First-principles data

## calcium tin sulfide (CaSnS₂) (P4/mmm), -3% biaxial strain parallel to (001)
LDA results
calculated bandgap: 0.0 eV

## Ni₆BSn₂ (Fm3̄m)
AM05 results
calculated bandgap: 0.0 eV

## chromium molybdenum vanadium nitride (Cr₂MoVN₄) (P3m1), +1.6% biaxial strain parallel to (0001)
HSEsol+SOC results
calculated bandgap: 0.0 eV

## intermetallic CaTiGa (P4/nmm)
HSE06 results
calculated bandgap: 0.0 eV

## yttrium niobate (P2/c)
r²SCAN+D3(BJ) results
calculated bandgap: 3.9 eV
expt.: YNbO4 (monoclinic fergusonite, C2/c): band gap 4.55 eV (powder, UV-vis diffuse reflectance)

## cesium calcium iodide (Cs₂CaI₄) (I4/mmm), -0.8% biaxial strain parallel to (001)
LDA results
calculated bandgap: 3.5 eV

## tantalum molybdenum silicide (TaMoSi₂) (Pmm2)
HSE06 results
calculated bandgap: 0.0 eV

## RhPt (I41/amd)
r²SCAN+SOC results
calculated bandgap: 0.0 eV

## ordered CdS₀.₂Te₀.₈ (Imm2)
HSE12s results
calculated bandgap: 1.4 eV

## francium cadmium hydride (Fr₂CdH₄) (I4/mmm)
AM05+SOC results
calculated bandgap: 1.3 eV

## magnesium calcium fluoride (MgCa₂F₆) (P3̄1m), -3% strain applied along the [0001] axis
LDA results
calculated bandgap: 6.7 eV

## Si11C (P3m1)
LDA results
calculated bandgap: 0.0 eV

## hafnium titanium nitride (HfTi₂N) (Cmmm)
HSE06 results
calculated bandgap: 0.0 eV

## silver copper aluminum oxide (AgCuAl₂O₄) (P6̄m2), -1% biaxial strain parallel to (0001)
r²SCAN0 results
calculated bandgap: 3.3 eV

## titanium rhodium nitride (Ti₂RhN) (R3̄m)
HSE06 results
calculated bandgap: 0.0 eV

## Y2ZnPt3 (R-3m), on the lattice of Y2ZnNi3
rVV10 results
calculated bandgap: 0.0 eV